Calculated properties

Task: estimate the GGA-PBE result for PbGe (R-3m).
Answer: calculated band gap Eg 0.00 eV

Task: estimate the PBE+D3 result for ordered Mg0.75Zn0.25O (P4/mmm) (at 2.5 GPa).
Answer: average volume per atom 9.4 Å³/atom

Q: What does GGA-PBE give for LiSbS2 (C2/c) (remark: doubtful: it includes the strain energy of another functional's geometry)?
A: The energy per atom referenced to the P-3m1 structure is -54.08 meV/atom.

Q: What does GFN1-xTB (tight binding) give for α-Ga4GeO8 (at 3 GPa)?
A: The average volume per atom is 11.2 Å³/atom.
Experiment gives Ga4GeO8 (C2/m) at ambient pressure a volume of 10.84 Å³/atom (diffraction).

Q: What does LDA give for CaV2O6 (C2/m) (at 6 GPa) (remark: doubtful)?
A: The effective mass of electrons is 1.46 m_e.

Task: estimate the GGA-PBE result for Mg4GeSiO8 (C2/m).
Answer: θD from the mean sound velocity 707.2 K

Q: What does LDA give for MgCd4S5 (I-4)?
A: The calculated lowest direct bandgap is 1.249 eV.

Task: estimate the GGA-PBE result for rock-salt VH (Fm-3m).
Answer: formation enthalpy -0.15 eV/atom

Task: estimate the GGA-PBEsol result for ZrCu2Hg (Fm-3m).
Answer: average volume per atom 15.8 Å³/atom

Task: estimate the r2SCAN+rVV10 result for CaSrTi2O6 (Pmm2).
Answer: formation enthalpy -3.50 eV/atom

Q: What does LDA give for PtPd5Si3 (Amm2) (remark: doubtful: it includes the strain energy of another functional's geometry)?
A: The formation enthalpy is -0.76 eV/atom.

Task: estimate the PET-OMat-S (machine-learned potential) result for ZrPtSi2 (Pmn2_1) (-1.2% biaxial strain in the (010) plane).
Answer: average volume per atom 15.7 Å³/atom